First-principles data

| Formula | Symmetry | Functional | Volume [Å3/atom] | experiment |
|---|---|---|---|---|
| monoclinic AsSe (arsenic monoselenide) | P2₁/c | r2SCAN+rVV10 | 27.3 | - |
| rhombohedral Pb₄Hf₃TiO₁₂ | R3 | r²SCAN | 13.8 | - |
| Zr5N6 | C2/m | r²SCAN | 12.9 | - |
| tetragonal AgCuIn₂S₄ | I4̄ | r²SCAN | 22.8 | - |
| cubic ordered Mg₀.₇₅Cd₀.₂₅S | Pm3̄m | HSE | 18.4 | - |
| orthorhombic YZr₂Co₂NiSb₃ | Imm2 | r²SCAN | 19.4 | - |
| chalcopyrite magnesium silicon phosphide | - | HSE | 20.8 | volume = 20.65 Å³/atom (diffraction) |
| cubic Ir₃Ga₄Ge₃ | Im3̄m | r²SCAN | 16.7 | - |
| orthorhombic Cs₃VTe₄ | Pnma | r2SCAN+rVV10 | 44.0 | - |
| KGaSnSi4P2 | P3m1 | r2SCAN+rVV10 | 22.8 | - |
| orthorhombic CsIn₂Sb₂ | Immm | r2SCAN+rVV10 | 36.6 | - |
| trigonal Sc₂Ru₃In | P3̄m1 | r²SCAN | 16.3 | - |